When CsCl-type TiRu (at 2 GPa) is calculated with DFT-PBE, the density of states within about 0.2 eV of the Fermi level is 0.267 states/eV per atom and the mean Fermi velocity is 6.632 10⁵ m/s.
We ran AM05 on PtIn2 (#225) and found that its density of states within about 0.2 eV of the Fermi level is 0.378 states/eV per atom, its mean Fermi velocity is 11.40 10⁵ m/s, its shear modulus (Hill average) is 31.45 GPa, its Young's modulus (Hill average) is 85.93 GPa, its elastic constant C11 is 144.7 GPa and its elastic constant C12 is 87.89 GPa.
We ran PET-OMat-S (machine-learned potential) on AlNbRu6 (#123) (+3.6% biaxial strain in the (001) plane) and found that its volume is 15 Å³/atom.
When Ba2TiSnO6 (#225) is calculated with DFT-PBEsol, the volume is 13 Å³/atom.
We ran DFT-PBE on TiGa3O6 (R3) and found that its formation energy is -2.0 eV/atom.
We ran DFT-PBEsol on Ag2O3 (#43) (-1% uniaxial strain along [001]) and found that its electron effective mass is 0.91 m_e.
When V2SSe3 (#156) (-1% biaxial strain in the (0001) plane) is calculated with DFT-PBE, the magnetic moment is 0.3 μB/atom.
We ran LDA+U on BaPbTi2O6 (P4/mmm) and found that its volume is 12 Å³/atom.
Experiment gives SiO2 (quartz, P3121) a band gap of 9.0 eV (approximate). We ran GW (G₀W₀@PBE) on fluorite-type SiO2 (#225) and found that its computed band gap is 3.3 eV.
We ran DFT-PBEsol on a sheet of ReWS2Se2 and found that its density of states within about 0.2 eV of the Fermi level is 0.437 states/eV per atom.
We ran DFT (r2SCAN) on CsCoCrF7 (#63) and found that its magnetic moment is 0.0 μB/atom.
When TiNb2CN2 (#164) is calculated with MACE-MPA-0 (machine-learned potential), the lowest optical phonon at the zone centre (negative if imaginary) is 71.36 cm⁻¹.
When NiFe (alloy, Fm-3m) is measured, the ordered moment is 2.6 μB (for Fe, neutron diffuse scattering). We ran DFT (LDA) on L10 NiFe and found that its density of states within about 0.2 eV of the Fermi level is 0.702 states/eV per atom, its mean Fermi velocity is 4.077 10⁵ m/s, its spin polarisation near the Fermi level is -32.45 % and its largest spin moment on one atom is 2.537 μB.
We ran DFT-PBE on WP2 (#12) (+0.8% uniaxial strain along [010]) and found that its density of states within about 0.2 eV of the Fermi level is 0.281 states/eV per atom.
We ran DFT-PBEsol on Pb4Sn2Ta2O13 (#44) and found that its hole mass (harmonic mean over directions) is 1.246 m_e.
When Pb2AlBiO6 (#225) (at 4 GPa) is calculated with r2SCAN+rVV10, the volume is 12 Å³/atom.
We ran GFN1-xTB (tight binding) on Nb2W2S5Se3 (#156) and found that its density of states within about 0.4 eV of the Fermi level is 0.526 states/eV per atom.
When Cs2LiBiBr6 (#225) is calculated with RPBE, the computed smallest direct gap is 3.389 eV.
We ran DFT-PBEsol on Pb2Si3C3Sn2 (#160) (at 16 GPa) and found that its density of states within about 0.2 eV of the Fermi level is 0.275 states/eV per atom.
We ran DFT-PBE on MnFePtNi (#25) (-1% biaxial strain in the (001) plane) and found that its density of states within about 0.4 eV of the Fermi level is 0.958 states/eV per atom, its largest spin moment on one atom is 3.496 μB, its energy relative to the unstrained cell is 2.500 meV/atom and its mean in-plane stress, positive in tension is -2.976 GPa.
When Ca2HgSb (#225) is calculated with DFT (LDA), the volume is 25 Å³/atom.
We ran revPBE on SnGeSi (#156) (+2.4% uniaxial strain along [0001], other dimensions held) and found that its density of states within about 0.2 eV of the Fermi level is 0.035 states/eV per atom.
When a sheet of HfZrSe4 (-3% uniaxial strain along a shortest lattice vector) is calculated with DFT-PBEsol, the electron affinity is 5.2 eV.
We ran DFT-PBEsol on Sr2ZnWO6 (#14) (-1.5% uniaxial strain along [010]) (remark: doubtful) and found that its electron effective mass is 1.91 m_e.
When TaMoN2 (#164) is calculated with DFT (r2SCAN) (remark: doubtful: it includes the strain energy of another functional's geometry), the formation energy is -0.8 eV/atom.
We ran DFT-PBE on BaPbO2S (#123) (at 3 GPa) and found that its lattice constant a is 4.380 Å, its lattice constant c is 5.140 Å, its density is 6.880 g/cm³, its mean distance to the nearest neighbour is 2.448 Å, its shortest distance from Pb to its first shell of neighbours is 2.190 Å and its longest distance from Pb to its first shell of neighbours is 2.190 Å.
When PbGeSi4 (Imm2) is calculated with TASK, the electron effective mass is 0.32 m_e.
When Cd3Se2Te (#156) (+1% biaxial strain in the (0001) plane) is calculated with MACE-MPA-0+D3(BJ) (machine-learned potential), the lowest optical phonon at the zone centre (negative if imaginary) is 25.82 cm⁻¹.
When AgSbTi2O6 (#146) is calculated with DFT-PBE, the formation energy is -2.1 eV/atom.
We ran HSE06@PBE on Pb3HgS4 (P3m1) and found that its computed band gap is 1.4 eV.
We ran DFT-PBEsol on InGaN2 (#156) and found that its lattice constant a is 3.354 Å, its lattice constant c is 11.00 Å, its density is 6.589 g/cm³ and its mean distance to the nearest neighbour is 2.010 Å.
When YScGaN3 (#156) is calculated with GW (G₀W₀@PBE), the computed band gap is 1.5 eV.